DFT results

In3AlGaAs5 [Cm], -0.5% uniaxial deformation along [010]; DFT-PBEsol; distance from Al to its farthest first-shell neighbor 2.479 Å; mean transverse strain ε_trans 0.134 %
TiTaNiAl9 [Fmm2], at the lattice parameters of TiTaNbAl9; DFT-PBE; average nearest-neighbor distance 2.668 Å; ⟨d⟩ from the Ni site to its 12 NNs 2.830 Å
PbMgSeTe [R3m]; DFT-PBEsol; average electron effective mass 0.22 m_e
La2TiVO6 [P4/mmm]; DFT-PBE; net magnetic moment μ 0.16 μ_B/atom
TaW4C5 [P-6m2], +4.5% (0001) biaxial strain; DFT-PBEsol; average volume per atom 11.3 A^3/atom
W3MoSe4Te4 [P3m1]; RPBE; calculated bandgap energy 0.63 eV
WB4 [Immm], on the lattice of CrB4; AM05; density of electronic states g(E) within roughly 0.2 eV on either side of the Fermi level 0.062 states/eV per atom
SrBiFeMnO6 [R3], -1.5% uniaxial strain along [0001]; PET-OMat-S (machine-learned potential); strain-induced change in total energy 1.702 meV per atom; uniaxial stress σ (positive in tension) -2.980 GPa
ZrO2 [Pbcn]; PET-OMAD-S (machine-learned potential) (remark: doubtful: it relaxed to a cell whose proportions differ from the given one's by over 8%); average volume per atom 11.1 A^3/atom; vs measured: ZrO2 (P21/c): volume 11.74 Å³/atom (diffraction)
sodium iron trifluoride [Cmcm], AFM stacking of FM (001) layers; DFT-PBE; largest on-site spin moment 3.382 μ_B; energy difference E − E(FM start) -19.76 meV per Fe atom; vs measured: NaFeF3 (Pnma): ordered moment 4.242 μB (for Fe, powder neutron diffraction)
MoReSe4 [P-6m2]; DFT (LDA); average volume per atom 19.0 A^3/atom
CrNbN2 [P4/mmm]; MACE-MPA-0 (machine-learned potential); bulk modulus K 227 GPa